Simulation summary

compound & symmetry & system & functional & remark & volume [Å³/atom] & experiment \\
\hline
Sc$_{3}$Pd$_{2}$Sn$_{4}$ & P$\bar{6}$, hexagonal & - & AM05 & - & 20.7 & - \\
CrTi$_{2}$HfN$_{4}$ & R3m, rhombohedral & under 4 GPa pressure & MACE-MPA-0 (machine-learned potential) & - & 9.7 & - \\
Al$_{4}$SnSiSe$_{2}$ & I$\bar{4}$, tetragonal & - & HSE06 & - & 25.1 & - \\
Au$_{3}$Cu$_{3}$Ga$_{2}$ & Pmmm, orthorhombic & - & PBEsol & - & 14.4 & - \\
Cd2Hg3S2Se3 & Cm & - & MACE-MPA-0 (machine-learned potential) & - & 29.1 & - \\
Se & C2/m, monoclinic & - & LDA & - & 25.2 & Se (P21/c): volume = 30.13 Å³/atom (diffraction) \\
CuGaTi$_{2}$Se$_{6}$ & R3, rhombohedral & - & PBEsol & - & 20.0 & - \\
Eu$_{3}$SnZnTe$_{5}$ & R3m, rhombohedral & - & PBEsol & - & 30.5 & - \\
Zr$_{3}$Pd$_{2}$Cu & Cmmm, orthorhombic & - & SevenNet-l3i5 (machine-learned potential) & doubtful: it relaxed to a cell whose proportions differ from the given one's by over 8% & 18.5 & - \\
CaAl2Se2S2 & P-4 & - & PET-OMat-S (machine-learned potential) & - & 26.0 & - \\
NbW$_{7}$ & P4/mmm, tetragonal & uniaxial strain ∥ [110]: +1.2% & HSE06 & - & 16.1 & - \\
Ag$_{5}$Au$_{2}$ & I4/mmm, tetragonal & -1% (100) biaxial strain & HSE06 & - & 17.4 & - \\
Rb2CsNbO4 & I-42m & - & PET-OMat-S+D3(BJ) (machine-learned potential) & doubtful: it relaxed to a cell whose proportions differ from the given one's by over 8% & 24.9 & - \\
Lu$_{5}$Se$_{4}$S & I4/mmm, tetragonal & -3% (001) biaxial strain & PBEsol & - & 20.2 & - \\
C$_{10}$H$_{7}$Sb$_{3}$ & P$\bar{1}$, triclinic & under 1.5 GPa pressure & r²SCAN+D3(BJ) & - & 13.3 & - \\
C8H28F6N2O4V2 & P-1 & - & optB88-vdW & - & 8.6 & - \\